When ordered InTe0.25Se0.25S0.5 (#156) is calculated with optB86b-vdW (remark: doubtful: the gap is so narrow that the bands may be crossed or inverted), the calculated band gap is 0.13 eV.
We ran PBEsol on ordered BaZr0.5Ti0.5O3 (#107) (in the Pb2ZrTiO6 lattice) and found that its calculated band gap is 2.32 eV. As measured, unstrained BaZr0.5Ti0.5O3 (alloy, Pm-3m) has a band gap of 3.3 eV (diffuse reflectance).
When TiSiC2 (#160) (+1.6% uniaxial strain parallel to [0001]) is calculated with HSE06+D3(BJ), the calculated band gap is 2.00 eV.
We ran HSE06@PBE on SnZrPb2O6 (#160) and found that its calculated band gap is 4.37 eV.
We ran rSCAN on Ga5PSb4 (R3m) (on the lattice of In5PSb4) and found that its calculated band gap is 0.00 eV.
We ran mBJ on ordered Cd0.5Zn0.5Se0.5Te0.5 (#156) and found that its calculated band gap is 1.87 eV.
We ran rVV10 on Sc2Ge2S5 (#164) and found that its calculated band gap is 1.08 eV.
When ordered Hf0.75Zr0.25O2 (#121) (in the Hf3TiO8 lattice) is calculated with PBEsol+U, the calculated band gap is 4.51 eV.
We ran r2SCAN on Zn4Ta2O9 (P-3c1) (-0.5% biaxial strain in the (0001) plane) and found that its calculated band gap is 3.58 eV.
When ReO3-type AlF3 (under biaxial strain of +2% in the (001) plane) is calculated with HSE06@PBE, the calculated band gap is 9.74 eV. Measurements on unstrained AlF3 (R-3c) find a band gap of 11.0 eV (approximate value).
We ran GW (G0W0 from PBEsol) on LiBaAs (P-6m2) and found that its calculated band gap is 1.05 eV.
When Hf2V2GeSi (P4mm) is calculated with LDA, the calculated band gap is 0.00 eV.
When NiSi (Pmmn) (+2.4% uniaxial strain along [010]) is calculated with LDA, the calculated band gap is 0.00 eV. Experiment gives unstrained NiSi (Pnma) a band gap of 0 eV (a metal, no gap).
When ordered Ga0.75Al0.25P (#156) is calculated with GW (G0W0 from PBEsol), the calculated band gap is 2.08 eV.
We ran HSE06 on CsSnI3 (Pm-3m) (on the lattice of CsGeI3) and found that its calculated band gap is 0.00 eV.
We ran LDA on VW3SSe7 (#156) and found that its calculated band gap is 0.00 eV.
When SnSi7 (P-43m) (+1% biaxial strain in the (001) plane, other dimensions held) is calculated with PBE0, the calculated band gap is 1.53 eV.
We ran revTPSS on ZnPtSeTe (#123) and found that its calculated band gap is 0.00 eV.
When Sn3ZnO4 (#25) is calculated with PBE+D3(BJ), the calculated band gap is 0.60 eV.
We ran HSE06 on V3NbO8 (#8) (non-spin-polarized) and found that its calculated band gap is 0.00 eV.
We ran GW (G0W0 from PBEsol) on Pb2SnTiO6 (Pmm2) and found that its calculated band gap is 3.26 eV.
When a two-dimensional crystal of ordered Sn0.5Ge0.5Bi2Te4 is calculated with PW91, the calculated band gap is 0.64 eV.
We ran GFN1-xTB (tight binding) on AlB5P6 (#189) (under 6 GPa) and found that its calculated band gap is 0.00 eV.
We ran HSE06@PBE on Li2TaNbO6 (P4/m) and found that its calculated band gap is 3.93 eV.
When rhombohedral TaBiBa2O6 (under biaxial strain of -2% in the (0001) plane) is calculated with PBEsol, the calculated band gap is 2.42 eV. In experiments on TaBiBa2O6 (R-3), the band gap is 3.2 eV (film, 40 nm, optical absorption).
When ScPb2NbO6 (Amm2) is calculated with HSEsol, the calculated band gap is 3.81 eV. As measured, ScPb2NbO6 (alloy, Pm-3m) has a band gap of 3.2 eV (optical absorption edge).
When NbZrHfN3 (#107) (under biaxial strain of +3% in the (001) plane) is calculated with PBEsol, the calculated band gap is 0.00 eV.
We ran HSEsol on ordered Sn0.25Ge0.5Si0.25O2 (#35) and found that its calculated band gap is 3.99 eV.
We ran HSE06@PBE on rock-salt NaF (Fm-3m) and found that its calculated band gap is 8.51 eV. When it is measured, the band gap is 11.9 eV.
When InPS4 (I-4) (at 1 GPa) is calculated with HSE06@PBE, the calculated band gap is 3.30 eV. In experiments on InPS4 (I-4) at ambient pressure, the band gap is 3.44 eV.
When Au3CsO2 (#164) is calculated with HSE06, the calculated band gap is 3.14 eV.
When ScCuS2 (P3m1) (-2.4% uniaxial strain along [0001]) is calculated with GW (G0W0 from LDA), the calculated band gap is 1.87 eV. In experiments on unstrained ScCuS2 (P3m1), the band gap is 1.8 eV (optical absorption).